{"formula": "CuV2S4", "sg": "Fd-3m", "xc": "optB86b-vdW", "lattice constant a [Å]": 9.772, "experimental value": "a = 9.8 Å (cubic spinel)"}
{"formula": "AlSb", "xc": "revPBE+D3", "static dielectric constant": 12, "experimental value": "static permittivity 11 (zincblende)"}
{"formula": "Cs2AgVS4", "sg": "Fddd", "xc": "PBEsol", "volume [Å³/atom]": 30, "experimental value": "volume 30.87 Å³/atom (diffraction)"}
{"formula": "Ba4Ru3O10", "sg": "Cmce", "xc": "RPBE", "isotropic shear modulus [GPa]": 34.5, "isotropic Young's modulus [GPa]": 91.1, "isotropic Poisson's ratio": 0.321, "elastic constant C11 [GPa]": 144, "elastic constant C12 [GPa]": 66.0, "elastic constant C13 [GPa]": 51.5}
{"formula": "K2ZnSn2Se6", "sg": "P4/ncc", "xc": "BLYP", "remark": "it relaxed far from the starting structure", "lattice constant a [Å]": 8.795, "lattice constant c [Å]": 20.431, "experimental value": "a = 8.151, c = 19.57 Å (293 K, diffraction)"}
{"formula": "α-CsCl", "case": "geometry optimized at the r²SCAN+rVV10 level", "xc": "RPA", "bulk modulus [GPa]": 20, "experimental value": "bulk modulus 18.1 GPa (single crystal, 298 K, from single-crystal elastic constants)"}
{"formula": "θ-Fe4Al13", "sg": "C2/m", "xc": "vdW-DF-cx", "formation energy [eV/atom]": -0.3}
{"formula": "jamesonite (Pb4FeSb6S14)", "xc": "PBE+U", "remark": "it relaxed far from the starting structure; of the electrons alone, at long wavelengths", "refractive index": 3.40, "birefringence": 0.512}
{"formula": "orthorhombic TbMnO3", "case": "geometry optimized at the r²SCAN+U level", "xc": "HSE06", "remark": "on the structure from r²SCAN+U, of the electrons alone, at long wavelengths", "refractive index": 2.23, "birefringence": 0.0853}
{"formula": "Bi4O3(BO3)2", "sg": "P21/c", "xc": "RPBE", "remark": "it relaxed far from the starting structure; of the electrons alone, at long wavelengths", "refractive index": 2.20, "birefringence": 0.0583}
{"formula": "mullite-type Bi2Fe4O9", "xc": "PBEsol", "remark": "in its own antiferromagnetic order", "magnetic moment [μB/atom]": 0.0}
{"formula": "PtSe2", "sg": "P-3m1", "xc": "r²SCAN, corrected for spin-orbit coupling", "calculated least direct gap [eV]": 0.84}
{"formula": "andradite (Ca3Fe2Si3O12)", "xc": "revPBE+D3", "spin moment of Fe [μB]": 3.85}
{"formula": "K2Mg(CO3)2", "sg": "R-3m", "xc": "vdW-DF-cx", "isotropic shear modulus [GPa]": 25.4, "isotropic Young's modulus [GPa]": 66.4, "isotropic Poisson's ratio": 0.309, "elastic constant C11 [GPa]": 167, "elastic constant C12 [GPa]": 50.7, "elastic constant C13 [GPa]": 26.4}
{"formula": "K3Nb2AsSe11", "sg": "Cc", "xc": "r²SCAN-L", "lattice constant a [Å]": 15.075, "lattice constant b [Å]": 13.117, "lattice constant c [Å]": 10.027, "cell angle β [degrees]": 100.28}
{"formula": "EuPd2Si2", "sg": "I4/mmm", "xc": "BLYP", "formation energy [eV/atom]": -0.7}
{"formula": "Eu3Sb4S9", "sg": "Pnma", "xc": "r²SCANh", "lattice constant a [Å]": 16.497, "lattice constant b [Å]": 3.965, "lattice constant c [Å]": 24.231, "experimental value": "a = 16.495, b = 4.031, c = 23.843 Å (diffraction, on the paper's own axes)"}
{"formula": "NaAsS2", "sg": "P21/c", "xc": "optB88-vdW", "lattice constant a [Å]": 5.762, "lattice constant b [Å]": 11.479, "lattice constant c [Å]": 5.624, "cell angle β [degrees]": 89.93}
{"formula": "TlInP2Se6", "sg": "P-1", "xc": "r²SCAN", "cohesive energy [eV per atom]": 3.03}
{"formula": "WCl4", "sg": "C2/m", "xc": "r²SCAN+U+rVV10", "formation energy [eV/atom]": -1.0, "experimental value": "formation enthalpy -443.1 kJ/mol (298 K)"}
{"formula": "B20 MnSi", "sg": "P213", "xc": "LAK", "formation energy [eV/atom]": -0.1, "experimental value": "formation enthalpy -60 kJ/mol"}
{"formula": "1T-PtS2", "case": "geometry optimized at the r²SCAN+rVV10 level", "xc": "QSGW", "calculated band gap [eV]": 1.2, "experimental value": "band gap 0.95 eV"}
{"formula": "wolframite-type MnMoO4", "sg": "P2/c", "xc": "PBEsol", "lattice constant a [Å]": 4.630, "lattice constant b [Å]": 5.631, "lattice constant c [Å]": 4.926, "cell angle β [degrees]": 90.58}
{"formula": "Na2Ti3O7", "sg": "P21/m", "xc": "PET-MAD (a learned potential that was trained on r²SCAN), at its own relaxed structure and not DFT's", "formation energy [eV/atom]": -3.0, "experimental value": "formation enthalpy -3482 kJ/mol (298 K, Kubaschewski's thermochemical tables)"}